First-principles data

Q: What does DD-PBE0 give for ordered MgS0.2Te0.8 in I-4?
A: The computed direct gap Eg,dir is 3.590 eV.

Q: What does LDA give for GeSi3 in C2/m (on the lattice of SnSi3)?
A: The computed direct gap Eg,dir is 0.767 eV.

In experiments on MgSc2Se4 (Fd-3m), the band gap is 2.3 eV (powder, optical absorption).
Task: estimate the r2SCAN result for MgSc2Se4 in I-42m.
Answer: computed direct gap Eg,dir 2.538 eV

Q: What does B3PW91 give for ordered In0.6Al0.4P0.2As0.8 in R3m?
A: The computed direct gap Eg,dir is 1.552 eV.

Q: What does WC give for KRb2InCl6 in R-3 (on the lattice of Cs2KInCl6)?
A: The computed direct gap Eg,dir is 3.639 eV.

Task: estimate the mBJ result for In2GaAlSb3As in P1 (-2% biaxial strain in the (001) plane).
Answer: computed direct gap Eg,dir 0.892 eV

Q: What does SG4 give for ordered ScIn0.5Ga0.5O3 in P-3m1?
A: The computed direct gap Eg,dir is 2.128 eV.

Q: What does r2SCAN give for Rb2CaMgF6 in Fm-3m (at 4.5 GPa)?
A: The computed direct gap Eg,dir is 8.387 eV.

Task: estimate the DD-RSH-CAM result for HfTa2WO10 in P4mm.
Answer: computed direct gap Eg,dir 4.530 eV

Q: What does GW (G0W0@r²SCAN) give for K4NiP2S8 in P-1?
A: The computed direct gap Eg,dir is 3.132 eV.

Task: estimate the HSE06 result for Al3P2Bi in P-4m2.
Answer: computed direct gap Eg,dir 0.797 eV and harmonic average of the effective mass of holes over crystal directions 0.300 m_0

Task: estimate the HSE06 result for MgIn2GeN4 in I-4.
Answer: computed direct gap Eg,dir 1.992 eV

Task: estimate the CAM-B3LYP result for CsNaPbF6 in P312.
Answer: computed direct gap Eg,dir 8.946 eV

Task: estimate the DD-r²SCANH result for GaAlTeS in P3m1 (-2.4% biaxial strain in the (0001) plane, other dimensions held).
Answer: computed direct gap Eg,dir 1.941 eV

Q: What does OFR2 give for Ba2LuO3Cl in P4/nmm?
A: The computed direct gap Eg,dir is 3.159 eV.

Task: estimate the rSCAN result for ordered RhBiSe0.75S0.25 in R3 (-0.8% uniaxial strain along [11-20]).
Answer: computed direct gap Eg,dir 0.828 eV